revTPSS predicts that orthorhombic AsIn3NP (#44) (remark: doubtful: it includes the strain energy of another functional's geometry) has an enthalpy of formation of 0.1 eV atom⁻¹.
GGA-PBE predicts that the neutral hafnium vacancy (V_Hf) (next to 3 Se and 3 Te) in monoclinic HfSe3TaTe (#6) (24 atoms/cell) has an electronic DOS in a window of about ±0.4 eV centered on the Fermi energy of 0.383 states/eV per atom.
r²SCAN gives monoclinic ordered Ge0.5Si2.5N4 (#6) a computed widest band gap in the vicinity of the Fermi level of 4.685 eV and a computed gap between the highest occupied and lowest unoccupied levels of 4.685 eV.
PET-OMat-S (machine-learned potential) predicts that the (11-20) surface of TaW2C3 (P-6m2) (7.3 Å film) has a surface energy σ of 3.3 J/m^2.
GGA-PBEsol predicts that cubic intermetallic Ta3Cu (#221) has a lattice parameter a of 4.024 Å, a mass density of 15.46 g cm⁻³, a mean distance to the closest neighbouring atom of 2.845 Å and a smallest interatomic separation of 2.845 Å.
LDA gives the (11-20) surface plane of beta-ClCu (3.8 Å thick) (remark: doubtful: it includes the strain energy of another functional's geometry) a surface energy σ of 0.2 J/m^2.
HSE06@PBE predicts that a 2D sheet of monoclinic ordered WTe1.5S0.5 (#8) (thickness 1 layer) has an IP of 4.8 eV.
r²SCAN gives trigonal CdNSbSi (#156) an enthalpy of formation of 0.0 eV atom⁻¹.
PBE+D3 gives wurtzite InSb a volume of 36 Å³ per atom. Measurements on InSb (F-43m) find a volume of 33.85 Å³/atom (diffraction).
AM05 predicts that the (100) surface plane of tetragonal lanthanum manganese silicide LaMnSi (#129) (10.0 Å thick) has a magnetization M of 0.6 μB per atom.
PBE+D3(BJ) gives a 2D sheet of trigonal ordered Hf0.25Zr0.75Se2 (#164) (3-layer) (remark: doubtful) a cleavage energy Ecl of 0.5 J/m^2.
HSEsol predicts that the (110) surface plane of orthorhombic C3HfSi2 (#36) (9.9 Å thick) has a computed lowest direct band-gap energy E_dir of 1.407 eV.
WC predicts that the (11-20) surface plane of hcp Hf (#194) (9.6 Å thick) has an electron work function of 2.7 eV. When Hf (P63/mmc) is measured, the work function is 3.65 eV (polycrystal, preferred literature value).
GGA-PBEsol predicts that the (001) surface plane of cubic europium sulfide EuS (#225) (5.7 Å thick) has a mean distance to the closest neighbouring atom of 2.821 Å, a z_max − z_min of the slab's atomic positions of 2.950 Å and a smallest interatomic separation of 2.821 Å.
SCAN predicts that a 2D sheet of bulk Janus 3R-MoSSe (4-layer) (remark: doubtful) has an electron work function of 6.0 eV.
GGA-PBEsol predicts that monoclinic indium scandium gallium nitride InScGaN3 (#8) has a hole eff. mass (directional harmonic avg.) of 1.090 m0.